Task: estimate the BEEF-vdW result for SrAuGe3 (I4mm).
Answer: mean atomic volume 23.0 Å3/atom

Q: What does OFR2 give for YGeTaO6 (P42nm)?
A: The mean atomic volume is 11.8 Å3/atom.

Task: estimate the SG4 result for PbLaN (P4/nmm).
Answer: mean atomic volume 24.8 Å3/atom

Q: What does r2SCAN meta-GGA give for dicalcium stannate (Ca2SnO4) (I4/mmm) (at 16 GPa)?
A: The mean atomic volume is 12.5 Å3/atom.
In experiments on Ca2SnO4 (Pbam) at ambient pressure, the volume is 13.02 Å³/atom (diffraction).

Task: estimate the r2SCAN meta-GGA result for Rh3NiGa2 (P-3m1) (-3% uniaxial strain along [1-100]).
Answer: mean atomic volume 13.1 Å3/atom

Q: What does rVV10 give for Hf3Fe4Ga (R-3m)?
A: The mean atomic volume is 14.8 Å3/atom.

Q: What does DFT (PBEsol) give for Ca4MgTe5 (R-3m)?
A: The mean atomic volume is 30.1 Å3/atom.

Task: estimate the PET-OMAD-S+D3(BJ) (machine-learned potential) result for orthorhombic WSnO4.
Answer: mean atomic volume 13.2 Å3/atom
As measured, it has a volume of 13.65 Å³/atom (diffraction).

Q: What does r2SCAN meta-GGA give for Lu2PBi (P4/nmm)?
A: The mean atomic volume is 28.5 Å3/atom.

Q: What does HSE06 hybrid DFT give for Zr3VMoC5 (Cm)?
A: The mean atomic volume is 11.4 Å3/atom.

Q: What does DFT (PBEsol) give for K4AuCuAsP (Cm) (at 3 GPa)?
A: The mean atomic volume is 24.5 Å3/atom.

Task: estimate the DFT (PBEsol) result for La3Rh2ZnGa2 (Cm).
Answer: mean atomic volume 22.2 Å3/atom

Task: estimate the vdW-DF2 result for Sr2Sc2O5 (P4/mmm).
Answer: mean atomic volume 15.4 Å3/atom

Task: estimate the AM05 result for Mn2FeAl (Fm-3m) (remark: not the ground state).
Answer: mean atomic volume 12.0 Å3/atom

Q: What does MACE-MPA-0 (machine-learned potential) give for SrPtGa (P213)?
A: The mean atomic volume is 25.7 Å3/atom.

Task: estimate the DFT (PBEsol) result for Pt2CoPdNi4Si4 (Pmm2).
Answer: mean atomic volume 12.1 Å3/atom

Task: estimate the r2SCAN meta-GGA result for Zn2AlNO2 (Cmc21).
Answer: mean atomic volume 11.3 Å3/atom

Q: What does DFT (PBEsol) give for Li2SrSe2 (P-3m1)?
A: The mean atomic volume is 22.6 Å3/atom.

Task: estimate the r2SCAN meta-GGA result for Y2CoWO6 (R-3) (spins ferromagnetic).
Answer: mean atomic volume 11.6 Å3/atom

Q: What does EAM (force field) give for Ti2W5 (Fmmm) (-0.75% biaxial strain in the (001) plane)?
A: The mean atomic volume is 16.2 Å3/atom.

Task: estimate the DFT (PBEsol) result for Sr2PtCoSi2 (P-4m2).
Answer: mean atomic volume 22.6 Å3/atom

Q: What does DFT (PBEsol) give for TiTa3B4 (Pmm2) (+2.4% uniaxial strain along [001])?
A: The mean atomic volume is 11.1 Å3/atom.

Task: estimate the DFT (PBEsol) result for SrCd5Bi4 (P-3m1).
Answer: mean atomic volume 30.0 Å3/atom

Task: estimate the DFT (PBEsol) result for W2Mo (Cmcm) (+1.6% biaxial strain in the (001) plane).
Answer: mean atomic volume 15.8 Å3/atom